Simulation summary

According to HSE, a two-dimensional (2D) nanosheet of Ge₂Bi₂S₅ has a calculated bandgap energy of 1.2 eV. According to HSE, Ti₄AlC₂O (P6̄m2) (fixed Ti₄GaC₂O cell) has a calculated bandgap energy of 0.0 eV. Measurements on unstrained YBi (Fm-3m) find a band gap of 0 eV (metallic, no gap). According to LDA, YBi (Pm-3m) (on the lattice of ScBi) has a calculated bandgap energy of 0.0 eV. According to MS0, Li2CdPbO4 (Cmmm) has a calculated bandgap energy of 0.3 eV. According to GGA-PBEsol, Cu₃AuS₂ (R32) ([0001] axis strained uniaxially by +4.5%) has a calculated bandgap energy of 1.0 eV. At the HSE level, ordered Hg₀.₇₅Mg₀.₂₅S (Amm2) (applied [001]–[010] shear of +1.2%) shows a calculated bandgap energy of 1.1 eV. At the MS2 level, MnNi₆In (P4/mmm) (fixed MnPd₆In cell) shows a calculated bandgap energy of 0.0 eV. At the SOGGA level, wurtzite-stannite Ag₂HgSnSe₄ ([010] axis strained uniaxially by +2%) shows a calculated bandgap energy of 0.0 eV. According to PBEsol+DMFT, Mo3VS8 (P-6m2) (+1.5% biaxial strain in the (0001) plane, other dimensions held) has a calculated bandgap energy of 0.0 eV. At the LDA level, Ta₂VSnSe₈ (P3m1) ([112̄0] axis strained uniaxially by -2%) shows a calculated bandgap energy of 0.0 eV. According to GGA-PBEsol, Mg₂CrTaN₄ (P2/m) ([100] axis strained uniaxially by +1.5%) has a calculated bandgap energy of 0.0 eV. In the lab, UAl3 (Pm-3m) shows a band gap of 0 eV (a metal, no gap). At the HSEsol level, AuCu3-type UAl₃ (remark: not the ground state) shows a calculated bandgap energy of 0.0 eV. At the HISS level, Ti2Ni4ZnAl (P-3m1) (-1.2% uniaxial strain along [1-100]) shows a calculated bandgap energy of 0.0 eV. At the GGA-PBEsol level, Pd2Cu13 (P-1) (+3% biaxial strain in the (001) plane) shows a calculated bandgap energy of 0.0 eV. In experiments on VC0.5 (alloy, orthorhombic, Pbcn) at ambient pressure, the band gap is 0 eV (a metal, no gap). At the r2SCAN-L level, zeta-Fe2N-type CV₂ (under 10 GPa) shows a calculated bandgap energy of 0.0 eV. In the lab, Ne (Fm-3m) shows a band gap of 21.58 eV (at an unstated temperature, by optical transmission, on a film). At the LDA level, Ne (Fm-3m) shows a calculated bandgap energy of 11.6 eV. According to r2SCAN0, RbRuO₃ (P2₁/c) (fixed KRuO₃ cell) (remark: doubtful) has a calculated bandgap energy of 3.2 eV. According to r2SCAN50, Rb₂SnSeTe (P2₁/m) has a calculated bandgap energy of 3.1 eV. In the lab, Pt0.5Ni0.5 (alloy, disordered fcc, Fm-3m) at ambient pressure shows a band gap of 0 eV (a metal, no gap). At the r²SCAN level, NiPt (Pmma) (under 9 GPa) shows a calculated bandgap energy of 0.0 eV. According to r2SCAN+rVV10+SOC, Ge₄H₈N₂S₂ (C2/c) has a calculated bandgap energy of 2.7 eV. According to GGA-PBEsol, W₄CuAgGa₂ (Pm) has a calculated bandgap energy of 0.0 eV. According to HSE12+SOC, Ti2NiSi2 (P4/mbm) has a calculated bandgap energy of 0.0 eV. According to r²SCAN, Ru₄Cu (Immm) ((001) biaxial strain, ε = -1.2%) has a calculated bandgap energy of 0.0 eV. According to B3LYP, ordered Sn₂ZnSe₂.₅Te₀.₅ (P3m1) has a calculated bandgap energy of 1.1 eV.